* Mn6SnZn (space group #6): HSE06 (remark: doubtful: the cells may be in different spin or electronic states, so their differences needn't come from the stated change) magnetization M 0.04 μB/atom
* CoFeRu2 (space group #123): LDA (remark: doubtful) magnetization M 0.02 μB/atom
* Ag5GaMn2 (space group #55): PBEsol (remark: not the ground state) magnetization M 0.99 μB/atom
* CrFeRhGe (space group F-43m): WC magnetization M 0.75 μB/atom; vs experiment: CrFeRhGe (alloy, Fm-3m): saturation moment per atom 0.725 μB (3 K, saturation magnetisation from M-H curve)
* Co4FeV3 (space group #139), P = 7.5 GPa: PBEsol (remark: doubtful) magnetization M 0.00 μB/atom
* CoPt7 (space group Fm-3m): PBEsol magnetization M 0.42 μB/atom
* Fe8MnNi3 (space group #47): r²SCAN magnetization M 2.36 μB/atom
* Co3FeMn4 (space group #47): BEEF-vdW magnetization M 1.89 μB/atom